First-principles data

DFT-r2SCAN gives the lithium cadmium antimonide LiCdSb [No. 216] a magnetic moment of 0.00 μB/atom.

DFT-HSE06 predicts that calcite-type VBO3 [R-3c] has a magnetic moment of 0.40 μB/atom. Measurements on it find a net moment of 0.362 μB/atom (from static magnetisation).

DFT-r2SCAN gives the cesium hafnium oxide Cs2HfO3 [No. 63] a magnetic moment of 0.00 μB/atom.

DFT-r2SCAN predicts that beta-NaFeO2-type zinc germanium nitride has a magnetic moment of 0.00 μB/atom.